Simulation summary

With PBE, we obtain for Co4HfZrSi4 (C2/m) (+1.5% uniaxial strain along [001], other dimensions held) a density of states within about 0.2 eV of the Fermi level of 0.562 states/eV per atom, an energy relative to the unstrained cell of 2.820 meV/atom and a uniaxial stress, positive in tension of 4.429 GPa.
With PBEsol, we obtain for SrCaRu2O6 (I-42m) a density of states within about 0.2 eV of the Fermi level of 0.611 states/eV per atom, a spin polarisation near the Fermi level of -20.16 % and a largest spin moment on one atom of 1.076 μB.
With PBE, we obtain for WNb$_3$ (#166) a density of states within about 0.2 eV of the Fermi level of 1.137 states/eV per atom and a mean Fermi velocity of 5.519 10⁵ m/s.
Calculations on W2CoPt (Pmm2) with WC yield a density of states within about 0.2 eV of the Fermi level of 0.575 states/eV per atom and a mean Fermi velocity of 4.439 10⁵ m/s.
Calculations on purple plague (Al2Au) (Fm-3m) with PBEsol yield a density of states within about 0.2 eV of the Fermi level of 0.305 states/eV per atom and a mean Fermi velocity of 10.98 10⁵ m/s.
Calculations on FeCoNi (#156) with WC yield a density of states within about 0.2 eV of the Fermi level of 1.302 states/eV per atom, a mean Fermi velocity of 2.412 10⁵ m/s, a spin polarisation near the Fermi level of -55.36 % and a largest spin moment on one atom of 2.278 μB.
Calculations on B2 TiRu (uniaxial [110] strain of +2.4%, laterally clamped) with PBE yield a density of states within about 0.2 eV of the Fermi level of 0.259 states/eV per atom, a mean Fermi velocity of 6.840 10⁵ m/s, an energy relative to the unstrained cell of 7.929 meV/atom and a uniaxial stress, positive in tension of 7.837 GPa.
Calculations on ZrTiV2N4 (P2/m) (-1.2% biaxial strain in the (001) plane) with PBE (remark: doubtful) yield a density of states within about 0.2 eV of the Fermi level of 0.534 states/eV per atom, an energy relative to the unstrained cell of 4.533 meV/atom and a mean in-plane stress, positive in tension of -6.047 GPa.
Calculations on Pt$_5$SnSi (#123) with PBEsol yield a density of states within about 0.2 eV of the Fermi level of 0.146 states/eV per atom.
Calculations on cadmium tin nitride (CdSnN$_2$) (#160) with PBE yield a density of states within about 0.2 eV of the Fermi level of 0.171 states/eV per atom and a mean Fermi velocity of 1.863 10⁵ m/s.
With AM05, we obtain for Ca$_6$SiGeN$_2$ (#225) a density of states within about 0.2 eV of the Fermi level of 0.810 states/eV per atom.
With SCAN, we obtain for NbP (P-6m2) (-1.5% biaxial strain in the (10-10) plane) a density of states within about 0.2 eV of the Fermi level of 0.264 states/eV per atom, a mean Fermi velocity of 3.425 10⁵ m/s, an energy relative to the unstrained cell of 8.616 meV/atom and a mean in-plane stress, positive in tension of -5.551 GPa.
Calculations on VZr$_2$N$_3$ (#139) with PBEsol yield a density of states within about 0.2 eV of the Fermi level of 0.554 states/eV per atom, a spin polarisation near the Fermi level of 33.74 % and a largest spin moment on one atom of 1.049 μB.
With rev-vdW-DF2, we obtain for NbWS$_3$Se (#156) a density of states within about 0.2 eV of the Fermi level of 0.463 states/eV per atom.
With r²SCAN, we obtain for Al$_2$Cu (#164) (+1.5% [1$\bar{1}$00] uniaxial strain) a density of states within about 0.2 eV of the Fermi level of 0.228 states/eV per atom, a mean Fermi velocity of 10.33 10⁵ m/s, an energy relative to the unstrained cell of 0.897 meV/atom and a uniaxial stress, positive in tension of 1.689 GPa.
Calculations on WVS₄ (P6̄m2, No. 187) with r²SCAN yield a density of states within about 0.2 eV of the Fermi level of 0.095 states/eV per atom, a spin polarisation near the Fermi level of -52.17 % and a largest spin moment on one atom of 0.965 μB.
With LDA (VWN), we obtain for arsenolamprite (arsenic) (uniaxial [001] strain of +3%, laterally clamped) a density of states within about 0.2 eV of the Fermi level of 0.057 states/eV per atom.
Calculations on InGa2PBi2 (I-4m2) with PBE yield a density of states within about 0.2 eV of the Fermi level of 0.132 states/eV per atom, a shear modulus (Hill average) of 17.31 GPa, a Young's modulus (Hill average) of 45.56 GPa, an elastic constant C11 of 62.97 GPa, an elastic constant C12 of 28.65 GPa and an elastic constant C13 of 32.36 GPa.
Calculations on Pt$_2$GeSi (#11) ((010)-plane biaxial strain: +1.5%) with PBE yield a density of states within about 0.2 eV of the Fermi level of 0.280 states/eV per atom, an energy relative to the unstrained cell of 4.468 meV/atom and a mean in-plane stress, positive in tension of 2.885 GPa.
With PBEsol, we obtain for NbMoN2 (P63/mmc) (on the lattice of WMoN2) a density of states within about 0.2 eV of the Fermi level of 0.309 states/eV per atom.
Calculations on VW$_3$ (#65) with WC yield a density of states within about 0.2 eV of the Fermi level of 0.473 states/eV per atom.
With PBE, we obtain for HfZr$_2$WC$_4$ (#8) (-0.5% [001] uniaxial strain) a density of states within about 0.2 eV of the Fermi level of 0.292 states/eV per atom.
With PBE, we obtain for FePtPdNi (Pmmm) (-4.5% biaxial strain in the (010) plane, other dimensions held) a density of states within about 0.2 eV of the Fermi level of 0.822 states/eV per atom, a mean Fermi velocity of 3.373 10⁵ m/s, a spin polarisation near the Fermi level of -49.68 % and a largest spin moment on one atom of 2.997 μB.
With optB88-vdW, we obtain for Ga3AlP2Sb2 (P3m1) (on the lattice of Ga3AlP2As2) a density of states within about 0.2 eV of the Fermi level of 0.085 states/eV per atom.
Calculations on PbSnSbF (#38) with PBEsol yield a density of states within about 0.2 eV of the Fermi level of 0.417 states/eV per atom and a mean Fermi velocity of 6.128 10⁵ m/s.
When FePd3 (Pm-3m) is measured, the ordered moment is 3 μB (for Fe, neutron diffraction). With LDA, we obtain for FePd$_3$ (#47) a density of states within about 0.2 eV of the Fermi level of 0.828 states/eV per atom, a mean Fermi velocity of 3.567 10⁵ m/s, a spin polarisation near the Fermi level of -36.07 % and a largest spin moment on one atom of 2.990 μB.
Calculations on WPI (#187) (external pressure of 1 GPa) with PBE+D3(BJ) yield a density of states within about 0.2 eV of the Fermi level of 0.525 states/eV per atom.
Calculations on B2 PdCu (external pressure of 6 GPa) with r²SCAN (remark: doubtful) yield a density of states within about 0.2 eV of the Fermi level of 0.563 states/eV per atom.
With PBEsol, we obtain for ZrTiN$_2$ (#123) a density of states within about 0.2 eV of the Fermi level of 0.402 states/eV per atom, a mean Fermi velocity of 7.548 10⁵ m/s, a shear modulus (Hill average) of 173.6 GPa, a Young's modulus (Hill average) of 430.8 GPa, an elastic constant C11 of 502.8 GPa and an elastic constant C12 of 214.0 GPa.
Calculations on RuNiAl$_2$ (#123) (+1.5% shear, axes [100] and [001]) with TPSS yield a density of states within about 0.2 eV of the Fermi level of 0.344 states/eV per atom and a mean Fermi velocity of 5.354 10⁵ m/s.
With vdW-DF, we obtain for CoNi$_2$Fe$_2$ (#160) a density of states within about 0.2 eV of the Fermi level of 1.101 states/eV per atom, a spin polarisation near the Fermi level of -63.59 % and a largest spin moment on one atom of 2.425 μB.
With r²SCAN, we obtain for Zr$_2$TaNb$_2$N$_5$ (#44) (uniaxial [100] strain of +3%, laterally clamped) a density of states within about 0.2 eV of the Fermi level of 0.371 states/eV per atom and a uniaxial stress, positive in tension of 13.32 GPa.